Q: What does DFT (PBE) give for Hf4 Hg3 O12 Sn1 [Im-3, #204]?
A: The theoretical bandgap energy is 2.11 eV.

Task: estimate the PBE+D3(BJ) result for MgBr2 [R-3m].
Answer: C33 22.25 GPa, C44 4.91 GPa and polycrystalline Poisson's ratio ν (Hill average) 0.261

Task: estimate the DFT (r2SCAN) result for a freestanding sheet of S2 Se2 Sn1 Zr1.
Answer: a 3.743 Å, unit-cell edge length b 6.571 Å, mean nearest-neighbour (NN) spacing 2.602 Å and geometric thickness (center to center of the outermost atoms) 3.197 Å

Q: What does DFT (LDA) give for L12 ScAl3 [Pm-3m, #221]?
A: The incompressibility is 93 GPa.
In the lab, ScAl3 (Pm-3m) shows a bulk modulus of 99 GPa (L1_2, 298 K).

Task: estimate the DFT (r2SCAN) result for Ru2 Ta1 Ti1 [P4/mmm, #123] (biaxially strained by +0.5% in the (001) plane).
Answer: V/N 15.1 Å³ per atom

Q: What does DFT (LDA) give for Hf1 O4 Si1 [I-4m2, #119]?
A: The a is 3.682 Å, the c is 9.739 Å, the theoretical density is 6.805 g/cm3 and the mean nearest-neighbour (NN) spacing is 1.818 Å.
In experiments on Hf1 O4 Si1 (hafnon, zircon type, I41/amd), the density is 7 g/cm³.

Task: estimate the DFT (PBE) result for ordered TiSi0.5Ge0.5 [C2/m, #12] (+2.4% biaxial strain parallel to (001), zero out-of-plane strain).
Answer: wavenumber of the lowest-lying optical phonon at the Brillouin zone centre (negative if imaginary) 65.98 cm^-1

Q: What does MACE-MPA-0+D3(BJ) (machine-learned potential) give for Ge1 S1 Se1 [P3m1, #156]?
A: The modulus of rigidity (Hill average) is 18.82 GPa, the modulus of elasticity (Hill average) is 49.36 GPa, the C11 is 127.4 GPa, the C12 is 53.95 GPa, the C13 is 13.74 GPa and the C33 is 44.81 GPa.

Q: What does AM05 give for Li7Pb2 [Cmmm]?
A: The electronic density of states near the Fermi level (within about 0.4 eV) is 0.203 states/eV per atom.

Task: estimate the DFT (PBE) result for Nb1 O6 Sr2 Ti1 [P4/mmm, #123] (+0.8% [001] uniaxial strain).
Answer: V/N 12.9 Å³ per atom

Task: estimate the rev-vdW-DF2 result for Cr1 S4 Ta1 [P-6m2, #187] (biaxially strained by +3% in the (0001) plane).
Answer: a 3.287 Å, c 11.91 Å, theoretical density 5.378 g/cm3, mean nearest-neighbour (NN) spacing 2.415 Å, shortest bond length from Cr to its first coordination sphere 2.360 Å and maximum distance from Cr to its first-shell neighbors 2.360 Å

Q: What does DFT (PBEsol) give for N4 Nb2 Ta1 Zr1 [Pmm2, #25] (biaxially strained by +2.4% in the (001) plane)?
A: The V/N is 11.1 Å³ per atom.

Q: What does DFT (PBEsol) give for Li3 O4 Sb1 [I4/mmm, #139] (biaxially strained by +2.4% in the (001) plane)?
A: The theoretical E_g (direct) is 2.110 eV.

Q: What does DFT (PBEsol) give for C15 NaPt2 [Fd-3m] (at 2.5 GPa)?
A: The wavenumber of the lowest-lying optical phonon at the Brillouin zone centre (negative if imaginary) is 72.53 cm^-1.

Task: estimate the optB88-vdW result for S3 Se3 Ti1 Zr2 [P3m1, #156].
Answer: V/N 23.1 Å³ per atom

Q: What does DFT (PBEsol) give for Br1 Cs1 F1 [I4/mmm, #139] (biaxially strained by -0.75% in the (001) plane)?
A: The V/N is 29.6 Å³ per atom.

Task: estimate the DFT (PBEsol) result for C1 Si3 [P3m1, #156] ([0001], [1-100] shear strain component = +5.4%).
Answer: electronic density of states near the Fermi level (within about 0.2 eV) 0.252 states/eV per atom, average v_F 5.772 10⁵ m/s, strain-induced change in total energy 7.821 meV/atom and shear stress component 3.168 GPa

Q: What does DFT (PBE) give for As1 Ga3 P1 Sb1 [Imm2, #44] (remark: doubtful: it includes the strain energy of another functional's geometry)?
A: The formation energy per atom is -0.24 eV atom⁻¹.

Q: What does DFT (r2SCAN) give for K1 O4 Pb1 V1 [Pnma, #62]?
A: The magnetic moment is 0.00 Bohr magnetons per atom.

Q: What does DFT (r2SCAN) give for ordered InSb0.75P0.25 [P-43m, #215]?
A: The V/N is 32.6 Å³ per atom.

Task: estimate the DFT (PBEsol) result for C6 Hf1 Si5 [P3m1, #156].
Answer: electron effective mass 1.35 m_0

Q: What does r²SCAN+SOC give for Fe [Fm-3m] (remark: doubtful)?
A: The V/N is 9.9 Å³ per atom.
Experiment gives it a volume of 11.58 Å³/atom (diffraction).

Task: estimate the DFT (PBEsol) result for ordered MgSe0.8Te0.2 [I-4m2, #119].
Answer: electron effective mass 0.19 m_0

Task: estimate the DFT (PBEsol) result for As5 B6 Ga1 Sb2 [R3m, #160].
Answer: V/N 16.0 Å³ per atom